Calculated properties

| crystal | symmetry | case | functional | remark | result | observed |
|---|---|---|---|---|---|---|
| TiVO3 | R-3 | Hf substituting for V, 1 in 8 | DFT-PBE | - | unit-cell parameter a 5.078 Å; length of lattice vector c 14.19 Å; average of the 6 shortest interatomic distances from the doping site 2.096 Å; per-atom volume change ΔV/V0 1.673 % | - |
| CdZn2Se3 | P63mc | - | DFT (r2SCAN) | - | formation enthalpy -0.79 eV atom⁻¹ | - |
| ordered AlAs0.75Sb0.25 | No. 8 | neutral vacancy on the Al sublattice (V_Al) (site 4 of 4), under +1.2% of biaxial strain in the (10-10) plane (on the ordered crystal's own axes), 32-atom cell, from the pure elements | DFT-PBE | doubtful: it includes the strain energy of another functional's geometry | formation enthalpy 2.96 eV | - |
| ordered Cu2Si0.5Ge0.5O4 | No. 119 | - | vdW-DF-cx | - | volume per atom 10.5 Å³ per atom | - |
| ordered PtS0.5SeTe0.5 | No. 156 | - | r²SCAN+D3(BJ) | doubtful | average DOS within approximately ±0.4 eV of the Fermi level 0.235 states/eV per atom | - |
| (100)-oriented IrSSb surface | No. 31 | 5.8 Å film | PET-MAD-S 1.6 (machine-learned potential) | - | specific surface energy 1.56 J/m^2 | - |
| (11-20)-oriented AlTa surface | No. 166 | 7.3 Å film | DFT-PBE | - | average DOS within approximately ±0.2 eV of the Fermi level 0.695 states/eV per atom | - |
| (100)-oriented LaRuSi3 surface | No. 107 | 4.3 Å film | DFT-PBE | - | specific surface energy 1.31 J/m^2 | - |
| AgH2K3N2 | No. 160 | - | DFT-PBE | - | volume per atom 19.3 Å³ per atom | - |
| NiZr2 | No. 140 | neutral antisite Zr on the Ni sublattice (Zr_Ni), 24-atom cell, Ni-rich | DFT (LDA) | - | formation enthalpy 2.83 eV | - |
| RuNiSi4 | Cmmm | under +3% of biaxial strain in the (110) plane ({100} on the underlying cubic axes) | DFT-PBE | - | average DOS within approximately ±0.4 eV of the Fermi level 0.359 states/eV per atom | - |
| (110)-oriented L10 GaTi surface | No. 123 | 15.7 Å film | DFT-PBEsol | - | ⟨dNN⟩ 2.765 Å; geometric slab thickness excluding atomic radii 13.91 Å; shortest interatomic contact 2.734 Å | - |
| CeB6 | Pm-3m | (111) surface, 7.1 Å film | PET-OMat-S (machine-learned potential) | - | specific surface energy 1.54 J/m^2 | - |
| Al6SbP2As3 | P31m | (10-10) surface, 6.0 Å film | PW91 | - | E_vac − E_CBM 4.51 eV | - |
| GeSb2Se2Te2 | No. 160 | freestanding sheet, 1 layer | r²SCAN+SOC | doubtful | valence band maximum below the vacuum level 4.42 eV | - |
| ordered Al0.5Ga0.5Sb | No. 31 | - | DFT-PBE | - | formation enthalpy -0.16 eV atom⁻¹ | - |
| M'-O4TaY | No. 13 | neutral Ta self-interstitial (Ta_i), 24-atom cell, from the pure elements | DFT (r2SCAN) | doubtful: it includes the strain energy of another functional's geometry | formation enthalpy 5.29 eV | - |
| (100)-oriented BaCdFP surface | No. 129 | 6.4 Å film | DFT-PBEsol | - | ⟨dNN⟩ 2.544 Å; geometric slab thickness excluding atomic radii 4.583 Å; shortest interatomic contact 2.468 Å | - |
| orthorhombic ZnSb | Pbca | Ge substituting for Sb, 1 in 16 | DFT (r2SCAN) | - | unit-cell parameter a 6.180 Å; lattice parameter b 7.712 Å; length of lattice vector c 8.090 Å; average of the 5 shortest interatomic distances from the doping site 2.562 Å; per-atom volume change ΔV/V0 -1.426 % | - |
| Ga3Zr | No. 12 | neutral H in an interstitial position (H_i), 32-atom cell | DFT (r2SCAN) | - | average DOS within approximately ±0.4 eV of the Fermi level 0.222 states/eV per atom | - |
| ordered Zn0.25Cd0.75O | No. 221 | - | DFT (r2SCAN) | doubtful: the gap is so narrow that the bands may be crossed or inverted | computed band gap Eg 0.03 eV | Zn0.25Cd0.75O (alloy, Fm-3m): optical gap 2.8 eV |
| Sc4In3AlN8 | Cm | - | WC | - | volume per atom 11.5 Å³ per atom | - |
| CaTaO3 | Pm-3m | neutral O vacancy, 40-atom cell | DFT-PBEsol | - | average DOS within approximately ±0.4 eV of the Fermi level 0.206 states/eV per atom | - |
| ordered YScAl0.5In0.5N3 | No. 8 | - | DFT (r2SCAN) | - | electron effective mass 0.38 m_0 | - |